Simulation summary

At the revTPSS level, palladium monosilicide (PdSi) (P6<sub>3</sub>/mmc) (at 3 GPa) shows a volume of 15.1 Å³ per atom. Measurements on PdSi (Pnma) at ambient pressure find a volume of 14.51 Å³/atom (diffraction).